Simulation summary

* (010) orthorhombic Co₂MoTiSi₂ surface in Pmc2₁, 6.9-Å-thick slab: PBEsol WF 4.11 eV
* (10-10) 2H-aluminium phosphide surface, 13.5-Å-thick slab: HSE06 E_vac − E_CBM 3.66 eV
* (110) chalcopyrite copper gallium selenide surface, 4.0-Å-thick slab: rev-vdW-DF2 calculated direct band gap 1.800 eV [expt.: bulk CuGaSe2 (I-42d): band gap 1.63 eV]
* GeSi3O8 in Cmmm, (100) surface, 9.1 Å film: rigid-ion Morse (force field) γ_surf 1.97 J/m2
* (11-20) 2H-indium(III) arsenide surface, 12.9-Å-thick slab: HSE06 calculated band-gap energy 1.37 eV [expt.: InAs (wurtzite, P63mc): band gap 0.48 eV (nanostructure, 10 K, polarized photocurrent spectroscopy)]
* rock-salt SrO in Fm-3m, (001) surface, 10.3 Å film: HSE06@PBE calculated direct band gap 3.792 eV [expt.: bulk SrO (NaCl type, Fm-3m): smallest direct gap 5.79 eV (single crystal, 2 K, direct gap at X point)]
* cubic GaAuLi₂ in F-43m: vdW-DF-cx density of electronic states g(E) within roughly 0.4 eV on either side of the Fermi level 0.307 states/eV per atom
* monoclinic Ta₃Ge₅Si in C2, neutral Vac_Ta (next to 9 Ge and 1 Si), pure-element reservoirs, 27-atom supercell: PET-OMat-S (machine-learned potential) defect formation enthalpy ΔH_f 2.44 eV
* YScN2 in P4/mmm, (110) surface, 7.0 Å film: AM05 E_vac − E_CBM 2.76 eV
* SiGe5C6 in P31m: PBEsol ρ_calc 5.352 g/cm^3, mean NN distance 1.782 Å, a 5.502 Å, c lattice constant 5.483 Å, mean bond length at the Ge site for 3-fold coordination 1.989 Å, mean bond length at the Si site for 3-fold coordination 1.898 Å
* TaZrS₄, neutral Vac_Zr in a sheet, 36 atoms per supercell: PBEsol WF 5.51 eV
* (100) MnP-type platinum monogermanide surface in Pnma, 8.6-Å-thick slab: r²SCAN calculated band-gap energy 0.00 eV [expt.: bulk PtGe (B31, Pnma): band gap 0 eV (a metal, no gap)]
* LaY in P3m1, (11-20) surface, 5.5 Å film: vdW-DF2 WF 2.21 eV
* (001) monoclinic PdPtGeSi surface in P2₁/m, 12.2-Å-thick slab: PBEsol WF 4.58 eV
* rocksalt lithium fluoride: PBEsol a 4.002 Å, ρ_calc 2.688 g/cm^3, mean NN distance 2.001 Å, mean bond length at the Li site for 6-fold coordination 2.001 Å [expt.: a = 4.026 Å (cubic, 298 K, asymmetric X-ray film method), density 2.6 g/cm³ (single crystal, 293 K)]
* hexagonal NbTaC₂ in P-6m2, Sb_Nb, 1-in-8 replacement: r2SCAN+SOC (remark: doubtful) density of electronic states g(E) within roughly 0.4 eV on either side of the Fermi level 0.321 states/eV per atom
* Pb₂SeS, 2D sheet: PBE E_vac − E_VBM 4.49 eV
* orthorhombic silicon dioxide (SiO₂) in Ima2, neutral Vac_Si, 36 atoms per supercell: PBE (remark: doubtful) maximum site-projected spin moment 0.753 Bohr magnetons
* Mo4SSe7 in Pm, neutral Mo interstitial, 24-atom cell, from the pure elements: PBE+D3(BJ) defect formation enthalpy ΔH_f 2.51 eV
* monoclinic SnGeSSe in Pm, 2D sheet, layer count 2: HSE06@PBE (remark: doubtful) E_vac − E_CBM 3.87 eV
* TiVO4 in P-421m, (100) surface, 6.8 Å film: WC (remark: doubtful: it includes the strain energy of another functional's geometry) γ_surf 0.90 J/m2
* monoclinic Al₄As₃Sb in Cm: r²SCAN a 13.61 Å, unit-cell edge length b 4.103 Å, c lattice constant 7.110 Å, ρ_calc 3.862 g/cm^3, mean NN distance 2.480 Å, β (conventional cell) 100.0 degrees
* Re2WMoTe8 in Pm: LDA density of electronic states g(E) within roughly 0.4 eV on either side of the Fermi level 0.413 states/eV per atom
* Fe3Co2Ni in P2/m: PW91 magnetic moment per atom 2.12 μB per atom